First-principles data

When ordered RuGe0.5Si0.5 in Pmma, No. 51 is calculated with r²SCAN, the shear modulus is 94 GPa and the Young's modulus of elasticity is 251 GPa.
When MgReCN in P63mc, No. 186 is calculated with r²SCAN+rVV10, the calculated bandgap is 0.4 eV.
We ran r²SCAN on the (114) W3BeB3 surface in Cmcm, No. 63 and found that its electron work function is 4.6 eV.
When a zirconium atom occupying an aluminum lattice site in CaAlSbTe in P63mc, No. 186 is calculated with the study of a defect in HSE06 (with r²SCAN+rVV10's lattice and size correction), the zirconium donor binding energy below the conduction band edge with the HSE06 hybrid functional is 0.78 eV, the defect acceptor ionization energy EA − EV calculated with HSE06 is 1.32 eV and the distance of the deepest charge transition level from the closer band edge, calculated with HSE06 is 0.78 eV.
When Al2VO4 in P4122, No. 91 is calculated with r²SCAN+U, the total magnetic moment per atom is 0.0 μB/atom.
We ran r²SCAN on the (100) CaGeWO6 surface in Pna21, No. 33 and found that its surface energy γ is 1.1 J m-2.
When the (0001) SrSnSe2 surface in R-3m, No. 166 is calculated with r²SCAN+rVV10 (remark: may be polar), the surface energy γ is 1.7 J m-2.
When NdEuNi4 in F-43m, No. 216 is calculated with r²SCAN (remark: 4f moments left out), the maximum magnetic moment on an individual atom is 6.73 μB, the saturation magnetisation μ_0M_s is 0.82 T, the absolute value of the spin polarization at EF is 40 % and the E(lowest non-FM order) − E(FM) is 6 meV per magnetic atom.
We ran r²SCAN on Hf in I-43d, No. 220 and found that its atomic volume is 22 Å3/atom. Measurements on Hf (P63/mmc) find a volume of 22.38 Å³/atom (diffraction).
We ran r²SCAN+rVV10 on Nd3AsTe3 in I4132, No. 214 (remark: 4f levels left out) and found that its calculated bandgap is 0.2 eV.
When KBaAgGeTe4 in I222 is calculated with r²SCAN+rVV10, the total magnetic moment per atom is 0.0 μB/atom.
We ran r²SCAN+rVV10 on NaTlCd2Te4 in I-42m, No. 121 and found that its total magnetic moment per atom is 0.0 μB/atom.
When HgCd2O3 in R-3m, No. 166 is calculated with r²SCAN, the high-frequency dielectric constant ε∞ (r2SCAN) is 5.72.
When the (010) surface of Ti2TaFe6AlSi2 in Immm is calculated with r²SCAN+rVV10, the semilocal ionisation potential IP = E_vac − EV is 4.63 eV and the semi-local DFT electron affinity (EA) is 3.87 eV.
We ran HSE on LiN3 in C2/m, No. 12 and found that its calculated bandgap is 5.0 eV.
We ran GGA-PBEsol on BaScGa in P-62m and found that its total magnetic moment per atom is 0.0 μB/atom.
When GeO2 in Ia-3d is calculated with r²SCAN, the bulk elastic modulus is 89 GPa. Experimentally, GeO2 (rutile structure, P42/mnm) has a bulk modulus of 257.6 GPa (298 K, adiabatic).
When the (001) SrLa2BeN3 surface in P4/mmm, No. 123 is calculated with GGA-PBEsol, the surface energy γ is 0.9 J m-2.
When the (100) surface of Ba2ZnO2Cl2 in Cmce is calculated with HSE06, with the vacuum from r²SCAN, the IP (HSE06, most stable facet) is 6.25 eV and the depth of the HSE06 conduction band minimum below the vacuum level is 1.75 eV.
When the (310) sulvanite-type Cu3TaTe4 surface is calculated with r²SCAN+rVV10 (remark: may be polar), the surface energy γ is 0.7 J m-2.
We ran r²SCAN on Ti4GeBi2 in I4/mcm, No. 140 and found that its atomic volume is 20 Å3/atom.
We ran HSE on GaAlTe3 in Cm, No. 8 and found that its calculated Eg^dir is 1.26 eV, its calculated Eg^SOC is 1.03 eV, its calculated density is 4.90 g/cm^3 and its energy relative to competing phases is 19 meV/atom.
We ran r²SCAN on Zr11C10O2 in P-3m1, No. 164 and found that its total magnetic moment per atom is 0.0 μB/atom.
When NaLi4Ti4Ga6 in P4/mmm, No. 123 (treated as non-magnetic) is calculated with r²SCAN+rVV10, the atomic volume is 18 Å3/atom.